[HSE06 hybrid DFT] cubic NbO in Pm-3m, uniaxial strain ∥ [111]: +1%, transverse dimensions constant: theoretical band gap Eg = 0.00 eV; vs observed: unstrained NbO (Pm-3m): band gap 0 eV (a metal, no gap)
[HSE06 hybrid DFT] hexagonal NiScGe in P63mc, fixed ScNiSn cell: theoretical band gap Eg = 0.00 eV
[HSE06 hybrid DFT] tetragonal Cu3Rh in I4/mmm: theoretical band gap Eg = 0.00 eV
[DFT-LDA] monoclinic ordered Na2Al0.5In0.5I3 in C2/m: theoretical band gap Eg = 1.76 eV
[r2SCAN meta-GGA] Cu7Al in Fm-3m: theoretical band gap Eg = 0.00 eV
[HISS] HfZrMoGa in P4mm: theoretical band gap Eg = 0.00 eV
[HSE06 hybrid DFT] tetragonal ordered Hf0.5Ti1.5Ge in I4mm: theoretical band gap Eg = 0.00 eV
[M06-SX] monoclinic K4HClBr2 in P2/m, (001) plane strained biaxially by +2.25%, remaining dimensions unchanged: theoretical band gap Eg = 4.83 eV
[HSE06 hybrid DFT] monoclinic Zn3SiGe2P6 in C2: theoretical band gap Eg = 1.16 eV
[HSE06 hybrid DFT] orthorhombic ZnSb2 in Immm: theoretical band gap Eg = 0.00 eV
[HSE06 hybrid DFT] rhombohedral Sc4Ba3O9 in R-3, biaxially strained by +3% in the (11-20) plane: theoretical band gap Eg = 4.86 eV
[MS-PBEl] tetragonal AlAg2Pd2 in I4/mmm: theoretical band gap Eg = 0.00 eV
[N12] orthorhombic ZnKCsSiTe4 in I222: theoretical band gap Eg = 1.20 eV
[r2SCAN meta-GGA] tetragonal AlCoMn in P4/nmm: theoretical band gap Eg = 0.00 eV
[mBJ] InBiCl6 in P312: theoretical band gap Eg = 4.59 eV
[M08-HX] orthorhombic Al5GaAs6 in C222, fixed GaAl5P6 cell: theoretical band gap Eg = 3.85 eV